Crystal & Symmetry & System & Functional & Remark & Computed band gap [eV] & observed \\
\hline
PdCo2PtGe2 & Amm2 & at 1.5 GPa & HSE & - & 0.0 & - \\
AgLaS$_{2}$SeSr & Cmcm & - & GW (G0W0@r²SCAN) & - & 2.9 & - \\
CdK$_{2}$SiTe$_{4}$ & Fmm2 & +0.75% biaxial strain in the (010) plane & DD-PBE0+SOC & - & 1.3 & - \\
Hf4TeS & P-6m2 & P-6m2 order with 50% unlike pairs & r²SCAN-L & - & 0.0 & - \\
C$_{2}$H$_{4}$S$_{2}$ & Pna2$_{1}$ & - & HSE06+D3(BJ) & - & 3.1 & - \\
NaO$_{4}$Re & I4$_{1}$/amd & - & HSE06@PBE & - & 5.6 & - \\
Cu$_{2}$La$_{3}$Sn$_{4}$ & C2/m & +2% biaxial strain in the (100) plane, other dimensions held & HSE & - & 0.0 & - \\
CsCu$_{2}$F$_{6}$Rb & I422 & at 4 GPa & HSE03 & - & 0.0 & - \\
MoSSe$_{3}$Ta & P3m1 & - & LDA & - & 0.0 & - \\
Cd$_{3}$HgTe$_{4}$ & Fmm2 & - & evGW0@r²SCAN & - & 1.1 & Cd0.75Hg0.25Te (alloy, F-43m): optical gap = 1.15 eV (film, electrodeposited as x = 0.72, annealed at 300 C with Hg loss, optical absorption) \\
GeRa$_{2}$SiSr$_{2}$ & P$\bar{4}$m2 & on the lattice of Ba2Sr2SiGe & HSE12s & - & 0.4 & - \\
Cd$_{5}$S$_{5}$SeZn & Cm & - & HSE06@PBE & - & 1.9 & - \\
BiLa$_{4}$S$_{7}$ & P$\bar{4}$m2 & - & HISS & - & 0.0 & - \\
BLaPd$_{3}$ & Pm$\bar{3}$m & on the lattice of YbPd3B & LDA+U & - & 0.0 & - \\
Cl$_{2}$CrH$_{4}$O$_{2}$ & C2/m & spins parallel & PBE0 & - & 4.2 & - \\
In2SnS & P1 & - & HSE & - & 0.0 & - \\
As$_{2}$Ga$_{5}$N$_{2}$Sb & Cm & - & r²SCAN-L & - & 0.0 & - \\
Cl$_{10}$LiNaSn$_{4}$ & I422 & at 6 GPa & GGA-PBEsol & - & 2.4 & - \\
Ga$_{3}$InSe$_{2}$Te$_{2}$ & Cm & -3% uniaxial strain along [010], other dimensions held & HSE06+D3 & - & 1.1 & - \\
C12H12S4 & P21/c & - & HSE06+D3(BJ) & doubtful: the cell isn't fully relaxed & 2.4 & - \\
Cu$_{2}$Rb$_{2}$S$_{4}$Ti & P4$_{2}$/mcm & -0.5% biaxial strain in the (001) plane & HSE & - & 2.6 & unstrained Cu2Rb2S4Ti (P42/mcm): band gap = 2.19 eV (optical absorption) \\
SrSnTeO6 & P312 & - & rSCAN & - & 3.4 & - \\
O$_{3}$W & P2$_{1}$/c & - & LDA & - & 1.3 & O3W (monoclinic, P21/c): band gap = 2.8 eV \\
Pb3CdTe4 & R-3m & +2.4% biaxial strain in the (0001) plane & HSE12+SOC & - & 0.6 & - \\
GaIn$_{4}$Ti$_{5}$ & P4/mmm & +1.5% uniaxial strain along [110] & GGA-PBEsol & - & 0.0 & - \\
Nb$_{5}$V$_{2}$ & I4/mmm & -3.6% biaxial strain in the (001) plane & v2-sregTM & - & 0.0 & - \\
Rb2SnClBr5 & I4mm & - & r²SCAN0 & - & 3.6 & - \\
O & P4$_{2}$/mnm & at 4.5 GPa & ωB97X & - & 8.1 & - \\
In$_{2}$PbS$_{5}$ & P1 & on the lattice of In2SnS5 & r²SCANh & - & 1.8 & - \\
SbCl5 & P21/c & at 3 GPa & r²SCAN+D3(BJ) & - & 2.0 & - \\
La2Sc2HfZrPt4 & C222 & - & HSE & - & 0.0 & - \\
MgO$_{4}$Sn$_{3}$ & I4mm & - & rVV10 & - & 1.5 & - \\